Calculated properties

At the GGA-PBEsol level, C3 Ge2 Si5 [R3m, No. 160] (under 2.5 GPa pressure) shows a unit cell dimension a of 3.026 angstrom, a lattice parameter c of 50.13 angstrom, a density of 4.032 g/cc and a nearest-neighbor distance averaged over all atoms of 2.071 angstrom.
According to rev-vdW-DF2, Mo3 Te8 W1 [Pmm2, No. 25] ((010)-plane biaxial strain: +1.6%) has a unit cell dimension a of 3.591 angstrom, a lattice parameter b of 13.96 angstrom, a lattice parameter c of 6.222 angstrom, a density of 7.947 g/cc, a nearest-neighbor distance averaged over all atoms of 2.743 angstrom and a shortest center-to-vertex distance in the Mo coordination polyhedron of 2.742 angstrom.
According to GGA-PBE, Al1 In2 N4 Sc1 [P2/m, No. 10] ((001)-plane biaxial strain: -2%) has a unit cell dimension a of 5.414 angstrom, a lattice parameter b of 3.138 angstrom, a lattice parameter c of 5.572 angstrom, a density of 6.627 g/cc, a nearest-neighbor distance averaged over all atoms of 2.180 angstrom and a shortest center-to-vertex distance in the In coordination polyhedron of 2.249 angstrom.
At the GGA-PBEsol level, B2 CoFe [Pm$\bar{3}$m, No. 221] shows a unit cell dimension a of 2.798 angstrom, a density of 8.699 g/cc and a nearest-neighbor distance averaged over all atoms of 2.423 angstrom. As measured, it has a = 2.86 Å (wairauite) and a density of 8.2 g/cm³ (wairauite).
According to GGA-PBE, Ga4 In1 N6 Y1 [Cm, No. 8] ((010)-plane biaxial strain: +3.6%) has a unit cell dimension a of 6.073 angstrom, a lattice parameter b of 9.920 angstrom, a lattice parameter c of 5.547 angstrom, a density of 5.632 g/cc, a nearest-neighbor distance averaged over all atoms of 2.034 angstrom and a shortest center-to-vertex distance in the Y coordination polyhedron of 2.273 angstrom.
According to GGA-PBEsol, O6 Pb1 Sr1 Ti2 [I$\bar{4}$2m, No. 121] (under 16 GPa pressure) has a unit cell dimension a of 5.374 angstrom, a lattice parameter c of 7.691 angstrom, a density of 7.275 g/cc, a nearest-neighbor distance averaged over all atoms of 2.042 angstrom, a shortest center-to-vertex distance in the O coordination polyhedron of 1.914 angstrom and a maximum distance from O to its first-shell neighbors of 1.923 angstrom.
At the r²SCAN level, Ge1 Si5 W3 [Fmm2, No. 42] (under 4 GPa pressure) shows a unit cell dimension a of 4.545 angstrom, a lattice parameter b of 13.63 angstrom, a lattice parameter c of 7.824 angstrom, a density of 10.47 g/cc, a nearest-neighbor distance averaged over all atoms of 2.579 angstrom and a shortest center-to-vertex distance in the Si coordination polyhedron of 2.568 angstrom.
According to GGA-PBEsol, Al2 Ga2 In1 P5 [R3m, No. 160] ((11$\bar{2}$0)-plane biaxial strain: +1.5%) has a unit cell dimension a of 3.949 angstrom, a lattice parameter c of 48.80 angstrom, a density of 3.543 g/cc, a nearest-neighbor distance averaged over all atoms of 2.396 angstrom, a shortest center-to-vertex distance in the P coordination polyhedron of 2.376 angstrom and a maximum distance from P to its first-shell neighbors of 2.563 angstrom.
At the GGA-PBEsol level, La2TiO5 [Pnma] (-1% biaxial strain in the (001) plane) shows a unit cell dimension a of 10.85 angstrom, a lattice parameter b of 3.863 angstrom, a lattice parameter c of 11.51 angstrom, a density of 5.585 g/cc, a nearest-neighbor distance averaged over all atoms of 2.065 angstrom and a shortest center-to-vertex distance in the La coordination polyhedron of 2.373 angstrom. When La2TiO5 (Pnma) is measured, a = 11.007, b = 3.944, c = 11.4 Å (293 K, diffraction, on the paper's own axes). When unstrained La2TiO5 (Pnma) is measured, the density is 5500 kg/m³, or 5.5 g/cm³.
At the GGA-PBE level, C2 Si1 Ti1 [P3m1, No. 156] ((0001)-plane biaxial strain: -2.4%) shows a unit cell dimension a of 3.171 angstrom, a lattice parameter c of 5.286 angstrom, a density of 3.607 g/cc, a nearest-neighbor distance averaged over all atoms of 1.916 angstrom, a shortest center-to-vertex distance in the Si coordination polyhedron of 1.892 angstrom and a maximum distance from Si to its first-shell neighbors of 1.910 angstrom.
According to GGA-PBE, rock-salt NaBr [Fm-3m] (+1.5% biaxial strain in the (111) plane) has a unit cell dimension a of 6.058 angstrom, a density of 3.075 g/cc, a nearest-neighbor distance averaged over all atoms of 3.029 angstrom, a shortest center-to-vertex distance in the Na coordination polyhedron of 3.029 angstrom, a maximum distance from Na to its first-shell neighbors of 3.029 angstrom and a strain component in the direction normal to (111) of -1.246 %. Measurements on unstrained NaBr (cubic, Fm-3m) find a = 5.96 Å (single crystal) and a density of 3.2 g/cm³ (298 K).
According to GGA-PBE, C6 Cr21 Pr2 [Fm$\bar{3}$m, No. 225] has a unit cell dimension a of 10.87 angstrom.
According to GGA-PBEsol, LiBGeO4 [I-4] (-1.2% biaxial strain in the (001) plane) has a unit cell dimension a of 4.456 angstrom, a lattice parameter c of 6.984 angstrom, a density of 3.697 g/cc, a nearest-neighbor distance averaged over all atoms of 1.585 angstrom, a shortest center-to-vertex distance in the O coordination polyhedron of 1.474 angstrom and a maximum distance from O to its first-shell neighbors of 1.474 angstrom. In experiments on unstrained LiBGeO4 (I-4), a = 4.501, c = 6.898 Å.
According to r²SCAN, Cs1 I3 Mn1 [P6$_3$/mmc, No. 194] ((0001)-plane biaxial strain: -1.2%) has a unit cell dimension a of 8.184 angstrom, a lattice parameter c of 6.968 angstrom, a density of 4.671 g/cc, a nearest-neighbor distance averaged over all atoms of 3.141 angstrom, a shortest center-to-vertex distance in the Cs coordination polyhedron of 4.092 angstrom and a maximum distance from Cs to its first-shell neighbors of 4.232 angstrom. When unstrained Cs1 I3 Mn1 (P63/mmc) is measured, a = 8.18, c = 6.95 Å (single crystal, X-ray diffraction).
At the GGA-PBE level, NaLaHf2O6 [Fm-3m] (at 12 GPa) shows a unit cell dimension a of 8.068 angstrom, a density of 7.778 g/cc, a nearest-neighbor distance averaged over all atoms of 2.184 angstrom and a Hf-site bond length averaged over the 6 nearest neighbours of 2.017 angstrom.
At the LDA level, OsCoSb4 [P2/m] shows a unit cell dimension a of 5.741 angstrom, a lattice parameter b of 3.243 angstrom, a lattice parameter c of 6.490 angstrom, a density of 10.12 g/cc, a nearest-neighbor distance averaged over all atoms of 2.523 angstrom and a cell angle beta (conventional cell) of 90.31 °.
At the GGA-PBEsol level, Fe2 O14 P4 Sr1 [P$\bar{1}$, No. 2] (ferromagnetic order) shows a unit cell dimension a of 4.818 angstrom, a lattice parameter b of 7.147 angstrom, a lattice parameter c of 7.856 angstrom, a density of 3.521 g/cc and a nearest-neighbor distance averaged over all atoms of 1.617 angstrom. In experiments on Fe2 O14 P4 Sr1 (P-1), a = 4.795, b = 7.108, c = 7.83 Å (diffraction, on the paper's own axes).
According to r²SCAN, Mo1 O6 W1 [Imma, No. 74] has a unit cell dimension a of 7.487 angstrom, a lattice parameter b of 7.487 angstrom, a lattice parameter c of 8.039 angstrom, a density of 5.539 g/cc, a nearest-neighbor distance averaged over all atoms of 1.812 angstrom and a shortest center-to-vertex distance in the Mo coordination polyhedron of 1.719 angstrom.
At the r²SCAN level, Al1 Mg1 Mo4 [C2/m, No. 12] ((001)-plane biaxial strain: +1.2%) shows a unit cell dimension a of 9.803 angstrom, a lattice parameter b of 3.296 angstrom, a lattice parameter c of 6.474 angstrom, a density of 7.363 g/cc, a nearest-neighbor distance averaged over all atoms of 2.681 angstrom and a shortest center-to-vertex distance in the Mg coordination polyhedron of 2.864 angstrom.
According to PBE+D3(BJ), PdPtTe2 [C2/m] has a unit cell dimension a of 13.11 angstrom, a lattice parameter b of 3.988 angstrom, a lattice parameter c of 6.885 angstrom, a density of 10.43 g/cc, a nearest-neighbor distance averaged over all atoms of 2.603 angstrom and a cell angle beta (conventional cell) of 100.0 °.
At the GGA-PBEsol level, Co2 Ni1 Si6 [P$\bar{3}$m1, No. 164] ((0001)-plane biaxial strain: -1.5%) shows a unit cell dimension a of 3.717 angstrom, a lattice parameter c of 9.300 angstrom, a density of 5.149 g/cc, a nearest-neighbor distance averaged over all atoms of 2.277 angstrom, a shortest center-to-vertex distance in the Si coordination polyhedron of 2.267 angstrom and a maximum distance from Si to its first-shell neighbors of 2.644 angstrom.
At the GGA-PBE level, Ga1 N2 Sc1 [P4/mmm, No. 123] shows a unit cell dimension a of 3.121 angstrom, a lattice parameter c of 4.449 angstrom, a density of 5.470 g/cc and a nearest-neighbor distance averaged over all atoms of 2.207 angstrom.
At the GGA-PBE level, Hf5 N5 O2 [C2/m, No. 12] shows a unit cell dimension a of 10.41 angstrom, a lattice parameter b of 3.069 angstrom, a lattice parameter c of 9.116 angstrom, a density of 11.77 g/cc, a nearest-neighbor distance averaged over all atoms of 2.173 angstrom and a cell angle beta (conventional cell) of 105.5 °.
At the GGA-PBEsol level, Ta8N5 [P4/mmm] shows a unit cell dimension a of 4.310 angstrom, a lattice parameter c of 8.678 angstrom, a density of 15.63 g/cc and a nearest-neighbor distance averaged over all atoms of 2.159 angstrom.
At the GGA-PBEsol level, Ba1 O6 Sr1 Ti2 [Amm2, No. 38] ([001] axis strained uniaxially by -3%) shows a unit cell dimension a of 7.928 angstrom, a lattice parameter b of 5.606 angstrom, a lattice parameter c of 5.438 angstrom, a density of 5.726 g/cc, a nearest-neighbor distance averaged over all atoms of 2.093 angstrom and a shortest center-to-vertex distance in the O coordination polyhedron of 1.928 angstrom.
At the r2SCAN+rVV10 level, Si5C7 [Amm2] shows a unit cell dimension a of 6.822 angstrom, a lattice parameter b of 2.847 angstrom, a lattice parameter c of 16.44 angstrom, a density of 2.335 g/cc, a nearest-neighbor distance averaged over all atoms of 1.605 angstrom and a shortest center-to-vertex distance in the C coordination polyhedron of 1.452 angstrom.
According to GGA-PBE, gray antimony (Sb) has a unit cell dimension a of 4.379 angstrom, a lattice parameter c of 11.48 angstrom, a density of 6.365 g/cc, a nearest-neighbor distance averaged over all atoms of 2.954 angstrom and a minimum pair distance r$_{min}$ around Sb sites of 2.954 angstrom. When it is measured, a = 4.308 Å (rhombohedral, hexagonal axes) and the density is 6.7 g/cm³ (cast).
At the PBE+D3(BJ) level, Al1 B1 P2 [P$\bar{3}$m1, No. 164] (remark: doubtful: the cell's symmetry or starting geometry may have kept it from a lower structure) shows a unit cell dimension a of 3.251 angstrom, a lattice parameter c of 13.12 angstrom, a density of 2.757 g/cc, a nearest-neighbor distance averaged over all atoms of 2.090 angstrom, a shortest center-to-vertex distance in the B coordination polyhedron of 1.913 angstrom and a maximum distance from B to its first-shell neighbors of 1.913 angstrom.
At the GGA-PBEsol level, Mg2Zn3O5 [Imm2] (+2.4% biaxial strain in the (010) plane) shows a unit cell dimension a of 3.310 angstrom, a lattice parameter b of 15.76 angstrom, a lattice parameter c of 4.668 angstrom, a density of 4.430 g/cc, a nearest-neighbor distance averaged over all atoms of 1.985 angstrom and a shortest center-to-vertex distance in the Zn coordination polyhedron of 1.979 angstrom.
According to GGA-PBEsol, Fe2 Mn1 Pd4 Pt5 [Pmm2, No. 25] ([010] axis strained uniaxially by +1%) has a unit cell dimension a of 3.827 angstrom, a lattice parameter b of 3.890 angstrom, a lattice parameter c of 11.52 angstrom, a density of 15.18 g/cc, a nearest-neighbor distance averaged over all atoms of 2.700 angstrom and a shortest center-to-vertex distance in the Pd coordination polyhedron of 2.691 angstrom.
According to PBE+D3(BJ), Hf1 S5 Se5 Ti4 [P3m1, No. 156] has a unit cell dimension a of 3.467 angstrom, a lattice parameter c of 28.66 angstrom, a density of 5.149 g/cc and a nearest-neighbor distance averaged over all atoms of 2.490 angstrom.
At the r²SCAN level, Ag12 Sb1 Sn3 [Pmm2, No. 25] ([001] axis strained uniaxially by -0.8%) shows a unit cell dimension a of 4.819 angstrom, a lattice parameter b of 6.081 angstrom, a lattice parameter c of 10.34 angstrom, a density of 9.709 g/cc, a nearest-neighbor distance averaged over all atoms of 2.949 angstrom and a shortest center-to-vertex distance in the Sn coordination polyhedron of 2.943 angstrom.